Calculated properties

Q: What does DFT-r2SCAN give for PdCd in No. 62?
A: The volume is 17 Å³/atom.
In experiments on PdCd (P4/mmm), the volume is 16.64 Å³/atom (diffraction).

Task: estimate the DFT-PBEsol result for CsBaIrH$_6$ in No. 216 (remark: doubtful).
Answer: hole mass (harmonic mean over directions) 7.415 m_e

Q: What does PBEsol on HSE06 bands+SOC give for AlBN$_2$ in No. 160?
A: The hole mobility at 300 K (in the basal plane) is 53.84 cm²/(V s), the hole mobility at 300 K (along c) is 11.51 cm²/(V s), the hole mobility at 300 K (along the stress) is 11.51 cm²/(V s) and the hole mobility at 300 K (across the stress, on average) is 53.84 cm²/(V s).

Q: What does DFT-PBEsol give for Zr$_3$As in No. 223?
A: The energy of formation is -0.5 eV/atom.

Q: What does DFT-r2SCAN give for In$_4$AlAs$_4$Sb in No. 160?
A: The calculated smallest direct gap is 0.211 eV.

Q: What does CHGNet 0.3.0 (machine-learned potential) give for wurtzite cadmium telluride in No. 186 (+1% uniaxial strain along [0001])?
A: The lowest optical phonon at the zone centre (negative if imaginary) is 15.73 cm⁻¹.

Q: What does DFT-r2SCAN give for Cu$_2$HgSiSSe$_3$ in No. 8?
A: The hole mass (harmonic mean over directions) is 0.267 m_e.

Q: What does PBEsol+DMFT give for Co$_5$Ge in No. 10?
A: The calculated band gap is 0.0 eV.

Q: What does DFT-PBEsol give for Mg$_2$Sn$_2$P$_3$As in No. 5 (+1.5% biaxial strain in the (001) plane)?
A: The volume is 26 Å³/atom.

Task: estimate the DFT (LDA) result for cubic zirconium trialuminide (at 6 GPa).
Answer: density of states within about 0.2 eV of the Fermi level 0.431 states/eV per atom and mean Fermi velocity 7.372 10⁵ m/s

Q: What does DFT-r2SCAN give for MgPt$_2$Al in No. 139?
A: The density is 12.42 g/cm³, the mean distance to the nearest neighbour is 2.700 Å, the lattice constant a is 4.094 Å, the lattice constant c is 7.042 Å and the mean distance from the Al site to its 12 nearest neighbours is 2.765 Å.

Task: estimate the WC result for SrTe3 in P4/mbm.
Answer: hole mass (harmonic mean over directions) 0.221 m_e

Task: estimate the G0W0+BSE result for wurtzite beryllium oxide (+1% uniaxial strain along [1-100]).
Answer: binding energy of the lowest direct exciton 0.690 eV, energy of the lowest bright exciton 10.45 eV and refractive index at 589 nm with excitons 1.734
When unstrained BeO (hexagonal, P63mc) is measured, the refractive index is 1.719 (293 K). When unstrained BeO (wurtzite, P63mc) is measured, the exciton binding energy is 175 meV.

Q: What does DFT-r2SCAN give for ScIr$_2$Ga in No. 225 (-2% biaxial strain in the (110) plane)?
A: The lowest optical phonon at the zone centre (negative if imaginary) is 156.2 cm⁻¹.

Task: estimate the DFT-HSE06 result for HfNiCuSi$_2$ in No. 119.
Answer: lowest optical phonon at the zone centre (negative if imaginary) 135.3 cm⁻¹

Q: What does HSEsol give for Sc$_6$Al$_2$O in No. 225?
A: The density of states within about 0.2 eV of the Fermi level is 0.811 states/eV per atom.

Q: What does DFT-r2SCAN give for Cs$_5$ClI$_4$ in No. 71?
A: The density is 3.602 g/cm³, the mean distance to the nearest neighbour is 3.755 Å, the lattice constant a is 5.366 Å, the lattice constant b is 7.670 Å, the lattice constant c is 27.05 Å and the mean distance from the Cs site to its 6 nearest neighbours is 3.823 Å.

Q: What does rVV10 give for AlGa3Se8 in P1?
A: The volume is 26 Å³/atom.

Task: estimate the DFT-PBEsol result for MoGaO$_4$ in No. 65.
Answer: lowest optical phonon at the zone centre (negative if imaginary) 126.5 cm⁻¹

Task: estimate the DFT-PBEsol result for VAgGa2 in P4/mmm.
Answer: energy of formation -0.1 eV/atom

Q: What does DFT-r2SCAN give for Sc$_6$Sn$_2$O in No. 164?
A: The lattice constant a is 6.323 Å, the lattice constant c is 5.150 Å, the density is 4.872 g/cm³ and the mean distance to the nearest neighbour is 2.427 Å.

Task: estimate the DFT-r2SCAN result for Zr$_6$Ta$_3$Ir$_2$Rh in No. 65 (+2.25% biaxial strain in the (100) plane).
Answer: volume 19 Å³/atom

Task: estimate the HISS result for MnFeZn$_4$ in No. 123 (+1.6% uniaxial strain along [100], other dimensions held).
Answer: density of states within about 0.2 eV of the Fermi level 0.215 states/eV per atom, spin polarisation near the Fermi level -12.67 %, largest spin moment on one atom 4.359 μB, energy relative to the unstrained cell 2.145 meV/atom and uniaxial stress, positive in tension 2.708 GPa

Q: What does DFT-r2SCAN give for Sr$_4$YSc$_7$O$_{16}$ in No. 6 (at 4 GPa) (remark: without LO-TO splitting)?
A: The top optical phonon is 670 cm-1.

Task: estimate the DFT (LDA) result for HfRu$_2$Ga in No. 123.
Answer: density of states within about 0.2 eV of the Fermi level 0.551 states/eV per atom and mean Fermi velocity 4.522 10⁵ m/s

Q: What does DFT-HSE06 give for KYSe2 in C2/m?
A: The calculated band gap is 2.9 eV.

Task: estimate the DFT-PBEsol result for Ge$_2$Si in No. 164 (+0.75% biaxial strain in the (0001) plane).
Answer: energy relative to the unstrained cell 1.398 meV/atom and mean in-plane stress, positive in tension 1.358 GPa

Task: estimate the DFT (LDA) result for ZrSe3 in P21/m.
Answer: calculated smallest direct gap 0.559 eV

Task: estimate the DFT-r2SCAN result for CsKH$_2$S$_2$ in No. 6 (remark: doubtful).
Answer: hole mass (harmonic mean over directions) 1.112 m_e

Task: estimate the DFT-HSE06 result for CoIr$_2$ in No. 164.
Answer: net moment 0.6 μB/atom

Q: What does DFT (LDA) give for zirconium monoarsenide in No. 160?
A: The energy of formation is -1.2 eV/atom.

Task: estimate the DFT-r2SCAN result for AuSn in Pm-3m.
Answer: density of states within about 0.2 eV of the Fermi level 0.412 states/eV per atom, mean Fermi velocity 12.87 10⁵ m/s, Drude plasma energy (mean over directions) 9.335 eV, resistivity times mean free path, ρλ (mean over directions) 7.689 10⁻¹⁶ Ω m² and energy relative to the P63/mmc structure 213.9 meV/atom